At the PBEsol, Reuss's bound at 300 K, on the crystal relaxed again in that level, beta-Mg2Si shows a bulk modulus K of 53 GPa. As measured, it has a bulk modulus of 55 GPa (Voigt average from measured stiffnesses). According to PBE0, antifluorite SnMg2 [Fm-3m] has a bulk modulus K of 46 GPa. In the lab, SnMg2 (Fm-3m) shows a bulk modulus of 41.3 GPa (single crystal, from measured single-crystal elastic constants).